Simulation summary

With v2-sregTM, we obtain for Zn1 Zr5 [P-62m] (strained +1.5% in shear between [1-100] and [11-20]) a calculated band gap of 0.00 eV.
With WC, we obtain for K1 La1 Se1 Te1 [R3m] a calculated band gap of 1.72 eV.
With HISS+SOC, we obtain for Se6 Sn1 Ti1 Zr1 [R3] (fixed HfZrSnSe6 cell) a calculated band gap of 0.64 eV.
Calculations on As1 La1 Pd1 [F-43m] (fixed LaPdSb cell) with B1WC yield a calculated band gap of 0.92 eV.
With LDA (VWN), we obtain for In2 O3 [R-3] (strained +2.25% in shear between [11-20] and [1-100]) a calculated band gap of 1.11 eV. In experiments on unstrained In2 O3 (cubic, Ia-3), the band gap is 2.8 eV (direct).
Calculations on Mn1 Sn1 [P213] with optB86b-vdW yield a calculated band gap of 0.00 eV.
Calculations on AlBiS2 [C2/c] with SCAN+rVV10 yield a calculated band gap of 0.00 eV.
Calculations on Nb1 O6 Pb2 Sc1 [R-3] with mBJ yield a calculated band gap of 3.03 eV. As measured, Nb1 O6 Pb2 Sc1 (alloy, Pm-3m) has a band gap of 3.2 eV (optical absorption edge).
With r2SCAN+SOC, we obtain for Hf2 N4 Nb1 Ti1 [P2/m] a calculated band gap of 0.00 eV.
Calculations on Ag1 Ge1 Hg1 Na1 S1 Se3 [P1] (under biaxial strain of +1% in the (010) plane) with GGA-PBEsol yield a calculated band gap of 0.27 eV.
Calculations on Al2B3As3Sb2 [Imm2] (at 16 GPa) with DFT-LDA yield a calculated band gap of 0.00 eV.
Calculations on Hf2 Ni3 Ru3 Zr4 [I4/mmm] with HSE yield a calculated band gap of 0.00 eV.
Calculations on Bi1 O4 Sb1 [P1] with PBEsol+D3 yield a calculated band gap of 1.26 eV.
Calculations on chalcopyrite ZnSiN2 ((110) plane strained biaxially by +2%, remaining dimensions unchanged) with r²SCAN yield a calculated band gap of 3.45 eV.
With HISS, we obtain for Ir2 O8 Ta1 V1 [Immm] (under biaxial strain of -1% in the (001) plane) a calculated band gap of 0.00 eV.
Calculations on CaF2 [Fm-3m] (+0.75% uniaxial strain along [110]) with mTASK yield a calculated band gap of 11.28 eV. In experiments on unstrained CaF2 (Fm-3m), the band gap is 12.5 eV.